{"compound": "ordered Hf₀.₅Zr₀.₅S₂", "system": "ultrathin sheet", "method": "PBE", "calculated direct gap Eg,dir [eV]": 1.210}
{"compound": "tetragonal ordered AlP₀.₅As₀.₅", "space_group": "P4̄m2, tetragonal", "method": "HSE06@PBE", "calculated direct gap Eg,dir [eV]": 2.130}
{"compound": "orthorhombic CaZn₃O₄", "space_group": "Amm2, orthorhombic", "system": "+1% (010) biaxial strain", "method": "HSE06@PBE", "calculated direct gap Eg,dir [eV]": 2.803}
{"compound": "TaNbO5", "space_group": "Pm", "method": "PBEsol+U", "calculated direct gap Eg,dir [eV]": 2.400}
{"compound": "beta-NaS", "method": "GW (G₀W₀@PBE)", "calculated direct gap Eg,dir [eV]": 2.923}
{"compound": "trigonal ordered CdS₀.₅Se₀.₅", "space_group": "P3m1, trigonal", "system": "-4.5% biaxial strain parallel to (0001), zero out-of-plane strain", "method": "HSE06@PBE", "calculated direct gap Eg,dir [eV]": 1.701}
{"compound": "cubic Zn₃As₂", "space_group": "Ia3̄, cubic", "system": "-1% (001) biaxial strain", "method": "B3LYP", "remark": "doubtful: the step to a band edge, which was taken from another method's bands, may not hold here", "calculated direct gap Eg,dir [eV]": 1.206, "lab value": "unstrained Zn3As2 (I41/acd): band gap 1.0 eV"}
{"compound": "tetragonal SrZrO₃", "space_group": "P4mm, tetragonal", "system": "constrained to the SrTiO₃ lattice", "method": "PBE", "calculated direct gap Eg,dir [eV]": 3.690}
{"compound": "tetragonal ordered Hf₀.₅Zr₀.₅O₂", "space_group": "I4̄m2, tetragonal", "system": "strained +3% in shear between [110] and [001]", "method": "PBEsol", "calculated direct gap Eg,dir [eV]": 4.260}
{"compound": "scheelite-type NaO₄I", "system": "under an applied pressure of 12 GPa", "method": "HSE06@PBE", "calculated direct gap Eg,dir [eV]": 3.834}
{"compound": "monoclinic SnGe₆SeTe₆", "space_group": "Cm, monoclinic", "system": "+3% [100] uniaxial strain", "method": "HSE06@PBE", "calculated direct gap Eg,dir [eV]": 0.697}
{"compound": "trigonal GaBP₂", "space_group": "P3m1, trigonal", "system": "+0.8% (0001) biaxial strain", "method": "HSE06@PBE", "calculated direct gap Eg,dir [eV]": 1.760}
{"compound": "wurtzite BP", "method": "r2SCAN0", "calculated direct gap Eg,dir [eV]": 4.443, "lab value": "BP (F-43m): smallest direct gap 4.25 eV (film, photo- and electroreflectance)"}
{"compound": "orthorhombic ScB₂P₃", "space_group": "Cmcm, orthorhombic", "system": "constrained to the AlB₂P₃ lattice", "method": "rev-vdW-DF2", "remark": "doubtful: the gap is so narrow that the bands may be crossed or inverted", "calculated direct gap Eg,dir [eV]": 0.221}
{"compound": "orthorhombic CdSnO₂", "space_group": "Pmm2, orthorhombic", "method": "HSE06@PBE", "remark": "doubtful: the step to a band edge, which was taken from another method's bands, may not hold here", "calculated direct gap Eg,dir [eV]": 0.846}
{"compound": "hexagonal ScN", "space_group": "P6₃mc, hexagonal", "system": "constrained to the GaN lattice", "method": "HSEsol", "calculated direct gap Eg,dir [eV]": 4.292, "lab value": "unstrained ScN (rock-salt, Fm-3m): smallest direct gap 2.1 eV"}